DFT results

Compound, Space group, Case, Theory, Remark, Result, experimental value
Ga4AlP5, Imm2, -, r2SCAN+D3(BJ), -, volume 20.1 Å³/atom, -
YAlO3, R-3, -, DFT-PBEsol, -, static permittivity 15.4, "YAlO3 (Pnma): static permittivity 16 (300 K, at 10 GHz)"
orthorhombic tungsten molybdenum nitride WMo7N8, No. 25, "neutral N self-interstitial (N_i), 32-atom host supercell, chemical potentials taken from the elemental phases", DFT (r2SCAN), -, defect formation energy 3.04 eV, -
hexagonal sodium bismuthide, No. 194, "(10-10) surface plane, 4.7 Å thick", hybrid DFT (HSE06), -, theoretical band gap 0.60 eV, "Na3Bi (monolayer (single triple layer), (001) oriented, P63/mmc): band gap 0.44 eV (monolayer, film, 5 K, scanning tunnelling spectroscopy)"
Sb, -, "(11-20) film, about 11 Å thick, with As for the outermost Sb", HSEsol, "doubtful: the k-points may have missed a band edge, or a crossing of bands", ionization energy 5.15 eV, -
orthorhombic TaW intermetallic, No. 65, "(100) surface plane, 8.0 Å thick", DFT (r2SCAN), -, surface energy 3.62 J/m2, -
triclinic SnGeSb4Te8, No. 1, "neutral vacant Te site (VTe) (site 3 of 8), 28-atom host supercell, chemical potentials taken from the elemental phases", PET-OMat-S (machine-learned potential), doubtful, defect formation energy 1.24 eV, -
tetragonal tantalum niobium carbide Ta2NbC3, No. 139, "(001) surface plane, 20.0 Å thick", PET-OMAD-S (machine-learned potential), -, surface energy 1.55 J/m2, -
hexagonal AuCu intermetallic, No. 187, "(11-20) surface plane, 7.1 Å thick", MACE-MPA-0 (machine-learned potential), -, surface energy 0.88 J/m2, -
TiNbO4, I-4m2, "(100) surface, 3.9 Å film", revPBE, -, theoretical band gap 0.00 eV, -
trigonal Sn5SiGe6, No. 157, -, DFT (LDA), -, energy of formation 0.05 eV/atom, -
CoPd, -, "(100) film, about 8 Å thick ({110} on the underlying cubic axes), with Ir for the outermost Pd", DFT-PBEsol, -, net moment 1.23 μB/atom, -
Hf2NbZr3Zn6, Cmm2, -, SevenNet-0 (machine-learned potential), -, volume 18.5 Å³/atom, -
trigonal In2NP, No. 156, "(11-20) surface plane, 7.8 Å thick", DFT-PBE, -, electron affinity 4.61 eV, -
rock salt barium selenide, -, "(110) surface plane, 9.3 Å thick", MACE-MPA-0 (machine-learned potential), -, surface energy 0.58 J/m2, -
arsenic triselenide (As2Se3), -, "neutral vacant Se site (VSe) (site 2 of 3) in a sheet, arsenic-rich, 30 atoms/cell", DFT (LDA), doubtful: it includes the strain energy of another functional's geometry, defect formation energy 1.24 eV, -
β-MoGe2, I4/mmm, "(110) surface, 11.8 Å film", DFT (r2SCAN), doubtful: it includes the strain energy of another functional's geometry, surface energy 1.83 J/m2, -
tetragonal WGeSi, No. 107, -, DFT-PBE, -, volume 14.6 Å³/atom, -
orthorhombic antimony trisulfide (Sb2S3), No. 62, -, DFT (LDA), -, volume 23.0 Å³/atom, "volume 24.25 Å³/atom (173 K, diffraction)"
orthorhombic In2AlP2Sb, No. 44, -, PET-OMat-S (machine-learned potential), -, energy of formation -0.22 eV/atom, -
1T-titanium diselenide, -, "Sc incorporated on the Ti sublattice (ScTi), -3.6% (0001) epitaxial strain, dopant fraction 1/9", MACE-MPA-0 (machine-learned potential), doubtful: it includes the strain energy of another functional's geometry, substitution energy -0.12 eV, -
cubic Ni2MnIn intermetallic, No. 225, "(110) surface plane, 6.4 Å thick", DFT-PBEsol, -, density of states within about 0.2 eV of the Fermi level 0.738 states/eV per atom; spin polarisation near the Fermi level -24.17 %; largest spin moment on one atom 4.018 μB, -
α-tin monosulfide, No. 62, "(110) surface plane, 5.7 Å thick", DFT (LDA), -, ionization energy 5.56 eV, "SnS (Pnma): ionisation energy 4.71 eV (single crystal, 300 K, XPS)"
triclinic Bi4Sb2STe8, No. 2, -, r2SCAN+rVV10, -, lattice constant a 4.305 Å; lattice constant b 10.69 Å; lattice constant c 11.39 Å, -